Computed values

HfCrSi2C4 (space group P3m1) (on the lattice of HfTaSi2C4) was studied in rMS-RPBEl, where its total magnetic moment per atom equals 0.2 μB per atom.
Within DFT-HSE06, rhombohedral Sr2CoCu (space group R3m) is found to have a total magnetic moment per atom of 0.5 μB per atom.
Within DFT-HSE06, AcCuF6 (space group C2/m) (at 7.5 GPa) is found to have a total magnetic moment per atom of 0.0 μB per atom.
tetragonal Rb2CrBr4 (space group I4/mmm) (lattice fixed to that of Rb2CrCl4) was studied in DFT-PBEsol, where its total magnetic moment per atom equals 0.6 μB per atom.
Fe6ZnGe (space group P4/mmm) (-0.8% biaxial strain in the (001) plane) was studied in PBEsol+SOC, where its total magnetic moment per atom equals 1.7 μB per atom.
Within optB88-vdW, Y6Co4NiPd (space group I4/mmm) is found to have a total magnetic moment per atom of 0.2 μB per atom.
Within DFT-HSE06, cubic TiCoRuCu (space group F-43m) is found to have a total magnetic moment per atom of 0.4 μB per atom.
monoclinic Ta2Ti2CN3 (space group Pm) was studied in DFT (LDA), where its total magnetic moment per atom equals 0.0 μB per atom.
Within WC, cubic MnRhPtAl (space group F-43m) is found to have a total magnetic moment per atom of 1.1 μB per atom.
monoclinic Fe2Mn3Ni (space group C2/m) was studied in SOGGA11 (remark: not the ground state; doubtful), where its total magnetic moment per atom equals 0.2 μB per atom.
Experimentally, unstrained MnFe2Si (Fm-3m) has a saturation moment per atom of 0.4625 μB (2 K, spontaneous magnetization). cubic MnFe2Si (space group Fm-3m) (+1.6% equibiaxial strain in (110)) was studied in DFT-PBEsol, where its total magnetic moment per atom equals 0.8 μB per atom.
Within MS1, Sr2RuAlO6 (space group Fm-3m) (+1% biaxial strain in the (001) plane) (remark: not the ground state) is found to have a total magnetic moment per atom of 0.3 μB per atom.
cubic Ti3AuN (space group Pm-3m) (+3% equibiaxial strain in (001)) was studied in MS1, where its total magnetic moment per atom equals 0.2 μB per atom.
Within DFT-HSE06, cubic ordered Ti0.5Hf0.5Zn2 (space group F-43m) is found to have a total magnetic moment per atom of 0.4 μB per atom.
GeCu2O4 (space group Fddd) (+1% biaxial strain in the (110) plane) was studied in r2SCAN+D3(BJ)-ATM, where its total magnetic moment per atom equals 0.0 μB per atom.
tetragonal ZrWCoSi2 (space group I-4m2) (-3% equibiaxial strain in (110)) was studied in DFT-PBEsol, where its total magnetic moment per atom equals 0.2 μB per atom.
Within WC, tetragonal LaCo2Ag (space group P4/mmm) is found to have a total magnetic moment per atom of 0.3 μB per atom.
tetragonal CoLi7 (space group I4/mmm) was studied in DFT-r2SCAN, where its total magnetic moment per atom equals 0.2 μB per atom.
Within DFT-r2SCAN, tetragonal FePt2Pd (space group P4/mmm) (remark: not the ground state) is found to have a total magnetic moment per atom of 1.0 μB per atom.
Within DFT-PBEsol, Fe5Ru (space group Cmmm) is found to have a total magnetic moment per atom of 2.0 μB per atom.
Within DFT (LDA), hexagonal VTe2 (space group P6_3mc) is found to have a total magnetic moment per atom of 0.0 μB per atom.
tetragonal Sr2Cr3As2O2 (space group I-4m2) (-3% biaxial strain in (001), no Poisson relaxation) was studied in DFT-HSE06, where its total magnetic moment per atom equals 0.4 μB per atom.
rhombohedral Sr2FeAuO6 (space group R-3) was studied in rev-vdW-DF2 (remark: not the ground state), where its total magnetic moment per atom equals 0.4 μB per atom.
PtPdCo2Ni2 (space group Imm2) was studied in r2SCAN+rVV10, where its total magnetic moment per atom equals 1.0 μB per atom.
Within DFT (LDA), orthorhombic CoPt2 (space group Immm) is found to have a total magnetic moment per atom of 0.8 μB per atom.
tetragonal YMn2GeSi (space group I4mm) was studied in DFT-PBEsol, where its total magnetic moment per atom equals 0.7 μB per atom.
Measurements on NiTiO3 (R-3) find a saturation moment per atom of 0.446 μB (in a saturating field, 1.5 K, pulsed-field magnetisation). Within mBJ, ilmenite NiTiO3 (space group R-3) (remark: not the ground state) is found to have a total magnetic moment per atom of 0.4 μB per atom.
Within DFT-HSE06, trigonal EuSn2 (space group P-3m1) (remark: doubtful: it relaxed to a cell whose proportions differ from the given one's by over 8%) is found to have a total magnetic moment per atom of 2.3 μB per atom.
Within DFT-HSE06, MnFeSi8 (space group Cmmm) (remark: doubtful) is found to have a total magnetic moment per atom of 0.1 μB per atom.
Measurements on TbMn2Si2 (I4/mmm) find a saturation moment per atom of 1.12 μB (ThCr2Si2 type, powder, 4.2 K, at 20 kOe, Faraday method). tetragonal TbMn2Si2 (space group I4/mmm) was studied in PBEsol+SOC (remark: not the ground state), where its total magnetic moment per atom equals 1.9 μB per atom.
rhombohedral Ti2CuAl3 (space group R-3m) (+1.5% equibiaxial strain in (11-20)) was studied in DFT-PBEsol, where its total magnetic moment per atom equals 0.1 μB per atom.
Sr3CoO6 (space group C2/m) was studied in DFT-PBEsol, where its total magnetic moment per atom equals 0.3 μB per atom.